Computed values

GFN1-xTB (tight binding) predicts that Ti5S8 in C2/m (-1.2% biaxial strain in the (001) plane) (remark: doubtful: it relaxed to a cell whose proportions differ from the given one's by over 8%) has an average volume per atom of 17.4 Å^3/atom.
CHGNet 0.3.0 (machine-learned potential) gives Fe2 Mn1 Si1 in R3̄m, #166 (-3% biaxial strain in the (11-20) plane) an average volume per atom of 10.6 Å^3/atom. When unstrained Fe2 Mn1 Si1 (Fm-3m) is measured, the volume is 10.92 Å³/atom (diffraction).
PBE predicts that Al1 Ga3 In2 N6 in Cm, #8 has an average volume per atom of 12.9 Å^3/atom.
Stillinger-Weber (force field) gives Cd1 Hg1 Te2 in P3m1, #156 (P3m1 order with 50% unlike pairs) an average volume per atom of 33.8 Å^3/atom.
CHGNet 0.3.0 (machine-learned potential) gives F3 Pd4 S5 in Imm2, #44 (at 12 GPa) an average volume per atom of 15.2 Å^3/atom.
r²SCAN gives hcp Rb an average volume per atom of 95.2 Å^3/atom. Experimentally, Rb (Im-3m) has a volume of 88.70 Å³/atom (90 K, diffraction).
PET-OMAD-S (machine-learned potential) predicts that In2NSb in P-4m2 has an average volume per atom of 23.6 Å^3/atom.
LDA gives ZnSnO3 in C2/m (-3% uniaxial strain along [001]) an average volume per atom of 11.7 Å^3/atom.
SevenNet-0 (machine-learned potential) gives Ge2 Ni3 Pt1 Si2 in Pm, #6 (+1.5% biaxial strain in the (001) plane) an average volume per atom of 13.8 Å^3/atom.
SevenNet-0 (machine-learned potential) predicts that Al2 P1 Sb1 in P4̄m2, #115 has an average volume per atom of 24.8 Å^3/atom.
PBEsol gives SrRuO3 in I4/mcm (-3% biaxial strain in the (001) plane) (remark: doubtful) an average volume per atom of 11.5 Å^3/atom. Experiment gives unstrained SrRuO3 (Pnma) a volume of 12.08 Å³/atom (diffraction).
PET-MAD-S 1.6 (machine-learned potential) predicts that GaAlAs2 in Cm (P3m1 order) has an average volume per atom of 22.9 Å^3/atom.
PET-OMat-S (machine-learned potential) predicts that Cd2 Sb2 Sr1 in P3̄m1, #164 (+1.5% biaxial strain in the (10-10) plane) has an average volume per atom of 32.1 Å^3/atom. As measured, unstrained Cd2 Sb2 Sr1 (P-3m1) has a volume of 30.04 Å³/atom (diffraction).
r²SCAN gives Ga2 In1 P1 Sb2 in Imm2, #44 an average volume per atom of 27.7 Å^3/atom.
PBEsol gives magnetite (Fe₃O₄) in Fd3̄m, #227 (-2% uniaxial strain along [001]) an average volume per atom of 10.0 Å^3/atom. In experiments on unstrained Fe3O4 (Fd-3m), the volume is 10.56 Å³/atom (diffraction).
PBEsol gives Mg2TiGeO6 in R3 (-0.8% uniaxial strain along [0001]) an average volume per atom of 10.0 Å^3/atom.
PBEsol predicts that Hf1 O8 Si3 in Cmmm, #65 has an average volume per atom of 9.0 Å^3/atom.
CHGNet 0.3.0+D3(BJ) (machine-learned potential) gives Al1 N2 Sc1 in R3̄m, #166 (-1% biaxial strain in the (0001) plane) an average volume per atom of 9.5 Å^3/atom.
PBE+D3(BJ) predicts that Ge3Sb4 in P63/m has an average volume per atom of 32.6 Å^3/atom.
PBEsol predicts that P1 S1 Ti1 W1 in P6̄m2, #187 has an average volume per atom of 15.3 Å^3/atom.
PBE gives Ba2 Ge3 in Imm2, #44 an average volume per atom of 33.6 Å^3/atom.
PBEsol+D3(BJ) gives Cs2ClBr in P4/mmm (+1.5% biaxial strain in the (001) plane) an average volume per atom of 34.7 Å^3/atom.
SevenNet-l3i5 (machine-learned potential) gives cubic ZrO2 in Fm-3m an average volume per atom of 11.4 Å^3/atom. Experiment gives ZrO2 (Fm-3m) a volume of 11.34 Å³/atom (diffraction).
SevenNet-0 (machine-learned potential) predicts that Fe1 I3 O9 in P6₃, #173 (+2.4% uniaxial strain along [0001]) (remark: not the ground state) has an average volume per atom of 15.9 Å^3/atom.